Calculations on C2SiTa (space group P3m1) (ε_[0001] = +2.25%, uniaxial) with PET-OMAD-S (machine-learned potential) yield a V/N of 12.3 Å³ per atom.

Calculations on γ-potassium carbonate with PET-MAD-S 1.6 (machine-learned potential) yield a V/N of 15.5 Å³ per atom. Measurements on it find a volume of 15.71 Å³/atom (diffraction).

Calculations on AsGaInP (space group Cm) (+3% isotropic strain within the (001) plane) with DFT-PBE yield a V/N of 25.9 Å³ per atom.

Calculations on CdFe2Ru (space group Fm-3m) with DFT-PBEsol yield a V/N of 13.9 Å³ per atom.

With DFT-PBE, we obtain for C14 Co2Ta (space group P6_3/mmc) (spin polarisation off) a V/N of 12.6 Å³ per atom. Experiment gives Co2Ta (Fd-3m) a volume of 12.59 Å³/atom (diffraction).

With PBE+D3(BJ), we obtain for AlB5N6 (space group P-6m2) a V/N of 10.2 Å³ per atom.

Calculations on PdPt3Si4 (space group Pm) (ε_[100] = -1%, uniaxial) with SevenNet-0 (machine-learned potential) yield a V/N of 15.3 Å³ per atom.

With PBE+D3(BJ), we obtain for hexagonal Sb2Te (space group P-3m1) a V/N of 30.7 Å³ per atom.

With SevenNet-0 (machine-learned potential), we obtain for wurtzite GaSb (space group P63mc) (-1% uniaxial strain along [11-20]) a V/N of 29.9 Å³ per atom.

Calculations on ZrSi5C5Sn (space group Cm) with DFT-PBEsol yield a V/N of 12.7 Å³ per atom.

Calculations on SnGeS2 (space group Pmc21) with rev-vdW-DF2 yield a V/N of 22.7 Å³ per atom.

With PET-OMAD-S (machine-learned potential), we obtain for Al2C4Nb3Ti3 (space group P-3m1) (+2% isotropic strain within the (0001) plane) a V/N of 13.2 Å³ per atom.

Calculations on Ge2Pb3Si (space group P3m1) (under 1 GPa) with DFT (LDA) yield a V/N of 28.2 Å³ per atom.

With PBE+D3(BJ), we obtain for ZnO (zinc oxide) (space group F-43m) a V/N of 12.1 Å³ per atom. Measurements on ZnO (P63mc) find a volume of 11.90 Å³/atom (293 K, diffraction).

Calculations on Ca4EuNi5 (space group P2_1/m) with PBE+U yield a V/N of 22.3 Å³ per atom.

Calculations on Nb3O8W (space group P2/m) (+2% isotropic strain within the (001) plane) with PET-MAD-S 1.6 (machine-learned potential) yield a V/N of 11.7 Å³ per atom.

With Tersoff (force field), we obtain for GeSi9 (space group Cm) a V/N of 20.3 Å³ per atom.

Calculations on O2PbSeTi (space group P4/mmm) with DFT-PBE yield a V/N of 16.9 Å³ per atom.

With Stillinger-Weber (force field), we obtain for 15R-zinc sulfide (space group R3m) (ε_[11-20] = -1.2%, uniaxial) a V/N of 19.7 Å³ per atom. As measured, unstrained ZnS (15-layer polytype, R3m) has a volume of 19.85 Å³/atom (diffraction).

Calculations on SSeW (space group Cm) (+1.6% isotropic strain within the (100) plane) with PBE+D3(BJ) yield a V/N of 19.1 Å³ per atom.

With PET-OMat-S (machine-learned potential), we obtain for NiRu2 (space group Immm) a V/N of 12.8 Å³ per atom.

Calculations on Al2CoNi2Ti (space group P3m1) (+3% isotropic strain within the (0001) plane) with EAM (force field) yield a V/N of 14.4 Å³ per atom.

With PET-OMAD-S (machine-learned potential), we obtain for MoW3 (space group P2/m) (-2.4% isotropic strain within the (100) plane) a V/N of 15.3 Å³ per atom.

Calculations on MoNiP2 (space group P-3m1) (-1.6% isotropic strain within the (0001) plane) with DFT-PBEsol yield a V/N of 12.9 Å³ per atom.